Simulation summary

ZrSnO₃ (space group R3m), -1% equibiaxial strain in (0001); r2SCAN meta-GGA; lowest optical-branch frequency at the BZ center (negative for an imaginary mode): 152.4 cm-1; ⟨ε_∞⟩: 5.317; mean long-wavelength refractive index: 2.306; birefringence Δn (n_e − n_o): -0.103
InSbS₃ (space group C2/m); r2SCAN+D3(BJ); calculated density: 4.779 g/cm^3; nearest-neighbor distance averaged over all atoms: 2.622 angstrom; lattice parameter a: 18.30 angstrom; lattice parameter b: 3.833 angstrom; unit cell dimension c: 6.641 angstrom; angle β between the conventional lattice vectors a and c: 96.89 deg
BiSn₂Cu₇Ag₂ (space group P3m1); r2SCAN meta-GGA (remark: doubtful: it includes the strain energy of another functional's geometry); ΔH_f: 0.2 eV atom⁻¹
Sn₂Ni₃Pt₃ (space group P4̄m2), -1.6% uniaxial strain parallel to [110]; DFT (PBEsol); lattice parameter a: 3.817 angstrom; unit cell dimension c: 7.835 angstrom; calculated density: 14.53 g/cm^3; nearest-neighbor distance averaged over all atoms: 2.674 angstrom; d_min(Ni–first shell): 2.673 angstrom; distance from nickel to the furthest atom in its first coordination sphere: 2.771 angstrom
Mo₂WNb (space group Pm); DFT (PBEsol); electronic density of states near the Fermi level (within about 0.2 eV): 0.440 states/eV per atom
ordered Mg₀.₅Zn₀.₅O (space group P3m1), -1% uniaxial strain parallel to [0001]; PBE+D3(BJ); calculated lowest direct bandgap: 1.829 eV [experimental value: Mg0.5Zn0.5O (alloy, P63mc): band gap 4.5 eV (film)]
ScInN2 (space group P4/mmm), +0.5% uniaxial strain along [110]; DFT-LDA; volume: 12 Å³/atom
Al8P7As (space group Cm); DFT (PBEsol); volume: 21 Å³/atom
GaIn₅Sb₆ (space group C2/m), shear strain of +3.6% between the [010] and [001] directions; r2SCAN meta-GGA; nearest-neighbor distance averaged over all atoms: 2.962 angstrom; d_min(In–first shell): 2.993 angstrom; distance from indium to the furthest atom in its first coordination sphere: 3.097 angstrom
Cu₂MgO₃, two-dimensional (2D) nanosheet; PBE+D3(BJ) (remark: doubtful); work function: 4.2 eV
Al4Sb3P (space group P-43m), -1% biaxial strain in the (001) plane; PET-OMat-S+D3(BJ) (machine-learned potential); lowest optical-branch frequency at the BZ center (negative for an imaginary mode): 59.59 cm-1
ordered Hf₀.₅Zr₀.₅Cl₃ (space group P312); r2SCAN+rVV10; electronic density of states near the Fermi level (within about 0.2 eV): 0.833 states/eV per atom
Zr5C2N3 (space group C2/m), on the lattice of Ti5C2N3; r2SCAN meta-GGA; electronic density of states near the Fermi level (within about 0.2 eV): 0.212 states/eV per atom
VBiCa₃O₇ (space group I4mm); DFT-LDA (remark: doubtful: it includes the strain energy of another functional's geometry); ΔH_f: -2.4 eV atom⁻¹
ordered AlP₀.₅As₀.₂₅Sb₀.₂₅ (space group Cm), -1.5% uniaxial strain parallel to [010]; PBE+D3; hole effective mass m_h* harmonically averaged over directions: 0.252 m0
V₃MoO₈ (space group C2/m), +1.5% equibiaxial strain in (001); HSE06 hybrid DFT; calculated E_gap: 0.0 eV
metallic silver (Ag); r2SCAN meta-GGA; K_0: 104 GPa [experimental value: bulk modulus 103.6 GPa]
HfTi₂CN₂ (space group I4mm), -1.2% equibiaxial strain in (001); DFT (PBEsol); lattice parameter a: 3.032 angstrom; unit cell dimension c: 13.21 angstrom; calculated density: 8.592 g/cm^3; nearest-neighbor distance averaged over all atoms: 2.101 angstrom; d_min(Hf–first shell): 2.145 angstrom; distance from hafnium to the furthest atom in its first coordination sphere: 2.243 angstrom
Ga5AlAs5Bi (space group P3m1); GFN1-xTB (tight binding); volume: 26 Å³/atom
zinc-blende ZnS (space group F-43m); MACE-MPA-0 (machine-learned potential) (remark: without LO-TO splitting); highest Γ-point phonon frequency: 251 cm-1 [experimental value: highest zone-centre phonon 276.9 cm⁻¹ (inelastic neutron scattering at room temperature)]
Al₅NbTi₂ (space group Pmm2); DFT (PBEsol); ΔH_f: -0.4 eV atom⁻¹
HfZrO4 (space group I41/a), +1.2% uniaxial strain along [001]; DFT (PBEsol); E_strained − E_unstrained: 1.285 meV atom⁻¹; uniaxial stress (tension positive): 3.492 GPa
Ge₂Sb₂STe₄ (space group Cm); PET-OMAD-S (machine-learned potential); ΔH_f: -0.1 eV atom⁻¹
AlZrN₂ (space group P3̄m1); SevenNet-l3i5 (machine-learned potential); Hill shear modulus: 65.70 GPa; Hill-averaged Young's modulus: 179.1 GPa; stiffness matrix element C11: 396.9 GPa; stiffness matrix element C12: 114.1 GPa; stiffness matrix element C13: 84.05 GPa; stiffness matrix element C33: 635.4 GPa
Ru₂NbTi (space group Pmma), +2% equibiaxial strain in (001); PET-OMAD-S (machine-learned potential); E_strained − E_unstrained: 9.990 meV atom⁻¹; half-trace of the in-plane stress tensor (compression negative): 5.254 GPa
Sn₂CoAu (space group R3); PET-OMat-S (machine-learned potential) (remark: without LO-TO splitting); highest Γ-point phonon frequency: 226 cm-1
ZnHg₂S₃ (space group I4̄m2); DFT (PBEsol) (remark: without LO-TO splitting); highest Γ-point phonon frequency: 289 cm-1
Lu4ZrO4Se4 (space group C2/m); MACE-MPA-0 (machine-learned potential); lowest optical-branch frequency at the BZ center (negative for an imaginary mode): 46.52 cm-1
Co₂NCl (space group P3m1); DFT (PBE) (remark: doubtful: it includes the strain energy of another functional's geometry); ΔH_f: 0.1 eV atom⁻¹
ordered Sn₀.₃Ge₀.₁Si₀.₆ (space group R3m); DFT (PBE); ΔH_f: 0.2 eV atom⁻¹
BaMnPBi (space group I4/mmm); PET-OMat-S (machine-learned potential); ΔH_f: -0.5 eV atom⁻¹
TaK₂SbO₆ (space group P4/mmm), under uniaxial strain of +3% in the [110] direction, other dimensions fixed; HSE06@PBE; calculated lowest direct bandgap: 2.648 eV